## SnReSSe3 (P3m1), -3% biaxial strain in the (0001) plane
PBE+D3(BJ) results
density of states within about 0.2 eV of the Fermi energy: 0.673 states/eV per atom
strain energy: 15.69 meV atom⁻¹
mean in-plane normal stress in the tension-positive convention: -2.693 GPa

## Si$_{2}$GeSn (P3m1), biaxially strained by +1% in the (0001) plane
GFN1-xTB (tight binding) results
remark: without LO-TO splitting
highest optical phonon frequency at Γ: 371 1/cm

## ZnSiBi2 (P3m1)
PET-MAD-S 1.6 (machine-learned potential) results
atomic volume: 31.1 Å3/atom

## Ti$_{3}$HfO$_{8}$ (P2)
DFT-PBEsol results
lattice parameter a: 4.635 Å
lattice parameter b: 5.547 Å
unit-cell edge length c: 4.959 Å
mass per unit volume: 5.862 g/cm3
mean nearest-neighbor separation: 1.893 Å
angle between the a and c axes of the conventional cell: 90.91 deg

## Ga$_{4}$Au (Ccce)
DFT-r2SCAN results
density of states within about 0.4 eV of the Fermi energy: 0.327 states/eV per atom

## Mg$_{3}$Sb$_{2}$ (P-3m1), lattice fixed to that of Mg$_{3}$Bi$_{2}$
DFT-PBEsol results
Hill-averaged shear modulus G$_{H}$: 12.03 GPa
isotropic Young's modulus in the Voigt–Reuss–Hill (VRH) scheme: 32.22 GPa
second-order elastic constant C$_{11}$: 61.38 GPa
second-order elastic constant C$_{12}$: 28.23 GPa
second-order elastic constant C$_{13}$: 14.30 GPa
second-order elastic constant C$_{33}$: 64.39 GPa
observed: unstrained Mg3Sb2 (P-3m1): shear modulus = 15.7 GPa (resonant ultrasound spectroscopy), Young's modulus = 41 GPa (approximate value)

## CoNiAl2 (P4/mmm), -1.2% biaxial strain in the (100) plane
EAM (force field) results
lowest Γ-point phonon frequency excluding acoustic modes (imaginary reported as negative): 173.4 1/cm

## hcp Ag (P6$_{3}$/mmc)
DFT-PBEsol results
atomic volume: 16.6 Å3/atom
observed: volume = 17.81 Å³/atom (diffraction)

## K$_{2}$TeOF$_{4}$ (Cmcm), 5 GPa
DFT-PBEsol results
atomic volume: 15.2 Å3/atom
observed: K2TeOF4 (Cmcm) at ambient pressure: volume = 17.95 Å³/atom (diffraction)

## CuBiTeCl2 (Cmcm)
vdW-DF-cx results
electron effective mass m*: 0.32 m0

## K3LiCr2O8 (P-3m1)
SevenNet-0 (machine-learned potential) results
second-order elastic constant C$_{44}$: 8.96 GPa
Hill-averaged Poisson ratio: 0.375
isotropic aggregate V$_{P}$: 4.037 km/s
transverse wave speed c$_{T}$ in a polycrystalline solid: 1.807 km/s
Debye temperature from elastic wave velocities: 242.4 K

## B2 HgLu
DFT-r2SCAN results
atomic volume: 23.8 Å3/atom
observed: volume = 23.46 Å³/atom (diffraction)

## PbSi$_{3}$CGe$_{3}$ (Pmm2)
DFT-PBEsol results
mass per unit volume: 5.357 g/cm3
mean nearest-neighbor separation: 2.182 Å
lattice parameter a: 3.882 Å
lattice parameter b: 7.610 Å
unit-cell edge length c: 5.470 Å
avg. NN distance at the Pb site (2 neighbors): 2.363 Å

## Be$_{4}$TeO$_{7}$ (F-43m), biaxially strained by -0.5% in the (111) plane
DFT-PBEsol results
remark: doubtful
directionally averaged hole effective mass (harmonic mean): 1.444 m0

## defect chalcopyrite HgGa2Se4 (I-4)
DFT-r2SCAN results
mass per unit volume: 5.948 g/cm3
mean nearest-neighbor separation: 2.460 Å
lattice parameter a: 5.810 Å
unit-cell edge length c: 10.85 Å
avg. NN distance at the Hg site (4 neighbors): 2.677 Å
observed: density = 6.18 g/cm³ (defect chalcopyrite), a = 5.703 Å (tetragonal)

## TiHfLaKO$_{6}$ (Pmm2), biaxially strained by +1.2% in the (100) plane
DFT-PBEsol results
calculated smallest direct gap: 2.635 eV